Y2GeSiO7 [Cm], +3% uniaxial strain along [001]
functional: LDA
calculated bandgap: 4.34 eV

As₂Se₃, 2D slab, uniaxial Δa/a_0 = +1.2%, with a the shortest lattice vector
functional: LDA
ionization potential (IP): 5.34 eV

BiFe₂LaO₆ [R3, #146], +2% biaxial strain in (0001), no Poisson relaxation
functional: SevenNet-0 (machine-learned potential)
E_strain: 9.527 meV atom⁻¹
avg. in-plane stress (+ = tension): 5.926 GPa

Hf4PtS8TeSe, sheet, +2.25% biaxial strain in its plane
functional: r²SCAN
E_vac − E_CBM: 5.09 eV

zinc-blende GaSb
functional: PBE+D3
remark: without LO-TO splitting
ω_max(Γ): 222 cm⁻¹
measured: highest zone-centre phonon = 225.6 cm⁻¹ (zinc blende, Raman scattering)

AlInO₃ [Imma, #74], at 9 GPa
functional: PBE
volume per atom: 9.8 A^3/atom

LaSi2TaO8 [I-4m2], at 7.5 GPa
functional: HSE03
calculated bandgap: 4.49 eV

Ga6AlAs6Sb [Cm], +1.6% biaxial strain in the (001) plane
functional: PBEsol
volume per atom: 24.3 A^3/atom

MgZnO2 [P-4m2]
functional: PBEsol
cell length a: 3.248 angstrom
c lattice constant: 4.481 angstrom
ρ: 4.274 g/cm^3
average distance from each atom to its closest neighbor: 1.971 angstrom

C₄NbTa₄Ti [C2/m, #12]
functional: PET-OMat-S (machine-learned potential)
bulk modulus K: 245 GPa

SnSeTe, sheet, +2.4% biaxial strain in its plane
functional: r²SCAN
remark: without LO-TO splitting
ω_max(Γ): 221 cm⁻¹

B₂NP [P3m1, #156]
functional: GFN1-xTB (tight binding)
average DOS within approximately ±0.4 eV of the Fermi level: 0.202 states/eV per atom

fcc Ag
functional: optB88-vdW
average DOS within approximately ±0.2 eV of the Fermi level: 0.276 states/eV per atom
⟨v_F⟩: 14.09 10⁵ m/s

Janus SnSSe [P3m1]
functional: GW (G₀W₀@PBE)
calculated direct band gap: 1.817 eV

Co₃Fe₂Pt₃ [Fmmm, #69]
functional: r²SCAN
average DOS within approximately ±0.2 eV of the Fermi level: 0.508 states/eV per atom
spin polarisation near the Fermi level: -52.34 %
maximum site-projected spin moment: 3.290 μB

TaVCrC [P-3m1]
functional: WC
average DOS within approximately ±0.2 eV of the Fermi level: 0.728 states/eV per atom

CsCl-type RuZr, at 12 GPa
functional: PBEsol
average DOS within approximately ±0.2 eV of the Fermi level: 0.293 states/eV per atom
⟨v_F⟩: 6.906 10⁵ m/s
directionally averaged bare plasma frequency: 5.378 eV
directionally averaged resistivity–mean free path product: 14.01 10⁻¹⁶ Ω m²

Ba₆GaN₅ [P6₃/mcm, #193]
functional: PBEsol+D3
remark: doubtful: the gap is so narrow that the bands may be inverted
hole conductivity effective mass (directional harmonic mean): 0.784 m₀

CoSi₂W [P4/mmm, #123]
functional: MACE-MPA-0 (machine-learned potential)
remark: without LO-TO splitting
ω_max(Γ): 313 cm⁻¹

HgTe [P63/mmc]
functional: r2SCAN+rVV10
average DOS within approximately ±0.2 eV of the Fermi level: 0.421 states/eV per atom
⟨v_F⟩: 6.654 10⁵ m/s
energy relative to wurtzite: 154.1 meV atom⁻¹

AlAs₃Ga₂ [P6₃mc, #186]
functional: PBEsol
hole conductivity effective mass (directional harmonic mean): 0.134 m₀

Fe₂HoSn₂ [I4/mmm, #139]
functional: PBEsol
magnetic moment: 1.68 μB per atom

PtTi3Si4 [Amm2], on the lattice of PtNi3Si4
functional: r²SCAN
calculated bandgap: 0.00 eV

ZrReSi [P-62m], at 3 GPa
functional: LDA
average DOS within approximately ±0.2 eV of the Fermi level: 0.275 states/eV per atom